Simulation summary

compound	symmetry	case	method	computed band gap [eV]	expt.
Ga3AlP3As	Cm	-	r2SCAN meta-GGA	1.61	-
SiGe	C2/c	-	DFT-LDA	0.50	Si0.5Ge0.5 (alloy, amorphous): optical gap = 1.43 eV (film, hydrogenated a-Si,Ge:H, about 50 at.% Ge, magnetron sputtered, Tauc plot)
hexagonal ZnIn2S4	P6_3mc	2D form, 2 layers	r2SCAN+D3(BJ)-ATM	0.00	ZnIn2S4 (hexagonal layered, P63mc): optical gap = 2.98 eV (few layers, 2 layers, optical absorption)
Al2TaNbO8	P2	-	DFT (PBEsol)	3.28	-
wurtzite CuI	-	(10-10) surface plane, 11.1 Å film	DFT (PBE)	1.43	bulk CuI (γ, cubic, F-43m): band gap = 3.12 eV (direct, at low temperature)
SnGeO4	P21/c	(010) surface, 9.9 Å film	PBE0@PBE	3.16	-
ferroelectric LiTaO3	R3c	-	PBE0@PBE	6.42	band gap = 4.7 eV
Ga3Al3Sb2P4	Cm	-	DFT (PBE)	0.84	-